SbGaN2 (space group R3m) by r2SCAN (remark: doubtful: the gap is so narrow that the bands may be crossed or inverted) → calculated energy gap 0.14 eV
delta-NbN by PBE → average volume per atom 10.7 Å3/atom [lab value: volume 10.57 Å³/atom (diffraction)]
TiTaSi4 (space group F222), +4.5% uniaxial strain along [100], other dimensions held by PBEsol → average DOS within approximately ±0.2 eV of the Fermi level 0.263 states/eV per atom, strain-induced change in total energy 30.70 meV per atom, uniaxial normal stress (compression negative) 14.69 GPa
ZrWC2 (space group P-6m2), +1.2% biaxial strain in the (0001) plane by PBEsol → out-of-plane strain normal to (0001) -0.403 %
FeI2 (space group P-3m1), +2% uniaxial strain along [11-20] by r²SCAN+rVV10 → average volume per atom 31.4 Å3/atom
TiSi4C5 (space group R3m) by WC → reciprocal of the direction-averaged inverse hole effective mass 0.788 m_0
beta-Zr2N2S, +1.5% shear strain between [1-100] and [11-20] by LDA → static dielectric constant κ 21.8
AuSbS2 (space group C2/m) by LDA (remark: doubtful) → ⟨vF⟩ 8.153 10⁵ m/s
GeBi2S2Te2, nanosheet, +0.8% uniaxial strain in its plane, at right angles to a shortest lattice vector by HSE06 (remark: doubtful) → E_vac − E_VBM 5.94 eV
TiTaNb2Co8 (space group R3m) by LDA → average DOS within approximately ±0.4 eV of the Fermi level 1.451 states/eV per atom
Cd4Te3Se (space group P-43m), +3.6% shear strain between [001] and [110] by bond-order (force field) → strain-induced change in total energy 2.843 meV per atom, stress in shear 0.782 GPa
VSeTe, sheet, +2% uniaxial strain along a shortest lattice vector by PBE (remark: doubtful: the gap is so narrow that the bands may be inverted) → electron effective mass 0.43 m_0